First-principles data

cobalt silicide Co₃Si₅ [R3̄m, no. 166] | PET-MAD, harmonic, on a structure that the potential relaxed and DFT didn't | lowest optical phonon at Γ (negative if imaginary) by a learned potential 125 cm⁻¹ | highest phonon at Γ without the LO shift by a learned potential 450 cm⁻¹ | lowest phonon among the waves that double the cell (negative if imaginary) by a learned potential 76 cm⁻¹ | most imaginary phonon (negative, or 0 if there is none) by a learned potential 0 cm⁻¹ | top of the phonon spectrum by a learned potential 470 cm⁻¹ | mean phonon frequency by a learned potential 284 cm⁻¹
bismuth nickel oxide BiNi₃O₆ [R3̄m, no. 166] | r2SCAN+U+rVV10 | volume 10.0 Å³ per atom
chromium tungsten oxide CrWO₃ [R3̄, no. 148] | r2SCAN+U | net moment 0.00 μB per atom
ordered RbSe₀.₂₅S₀.₇₅ [Cmmm, no. 65] | r2SCAN+rVV10 | density 2.86 g/cm³ | energy above competing phases 24 meV/atom | cohesive energy 2.99 eV/atom
Cu2TaO3 [P2/c] | r2SCAN | volume 13.1 Å³ per atom
V2O5 [P21/m], no spin | r2SCAN+U+rVV10 | shear modulus 29.5 GPa | Young's modulus 74.7 GPa
Ga2Te [P-3m1], no spin | r2SCAN+rVV10 | density 5.45 g/cm³ | cohesive energy 3.05 eV/atom | states at Fermi level 0.143 per eV per atom
InGaN2 [Pna21] | HSE06 | computed least direct gap 1.72 eV [measured: In0.5Ga0.5N (alloy, wurtzite, P63mc): band gap = 1.75 eV (film, 295 K, optical absorption)]
ThVN3 [R3c] | r2SCAN | energy of formation -1.49 eV per atom
lutetium copper manganese oxide LuCuMn₂O₄ [P3̄m1, no. 164] | r2SCAN+U | bulk modulus 124 GPa
MnTe6O13 [R-3], (10-11) surface | r2SCAN+U | surface energy 0.42 J/m²
Hf-Pt-In compound HfPt₂In₃ [R3m, no. 160] | r2SCAN | density 11.60 g/cm³ | energy above competing phases 39 meV/atom | cohesive energy 4.86 eV/atom | states at Fermi level 0.56 per eV per atom